- Zr₂Pt₂Se₇Te (P3m1, #156): GFN1-xTB (tight binding) (remark: doubtful: it relaxed to a cell whose proportions differ from the given one's by over 8%) volume 21.6 Å³/atom
- Hf2OCl5 (I4/mmm), +1% biaxial strain in the (001) plane: r2SCAN meta-GGA density of states within about 0.2 eV of the Fermi level 0.328 states/eV per atom, energy relative to the unstrained cell 2.388 meV/atom, mean in-plane stress, positive in tension 1.483 GPa
- InGa3N3As (R3m): DFT (PBEsol) formation energy -0.32 eV/atom
- FeIr₃ (Pm3̄m, #221), under uniaxial strain of +2.25% in the [110] direction, other dimensions fixed: DFT (PBEsol) mean distance to the nearest neighbour 2.665 Å, shortest distance from Ir to its first shell of neighbours 2.665 Å, longest distance from Ir to its first shell of neighbours 2.725 Å
- HfNiGa (P6̄2m, #189): r2SCAN meta-GGA volume 15.1 Å³/atom
- Mg3HgSe4 (Pmm2): HSE06 hybrid DFT mean electron effective mass 0.18 m_e
- C3H9In (P42/n), at 4.5 GPa: HSE06+D3(BJ) volume 7.8 Å³/atom; vs expt.: C3H9In (P42/n) at ambient pressure: volume = 10.27 Å³/atom (100 K, diffraction)
- MnReB8 (P2/m): r²SCAN+SOC net magnetic moment 0.08 μB/atom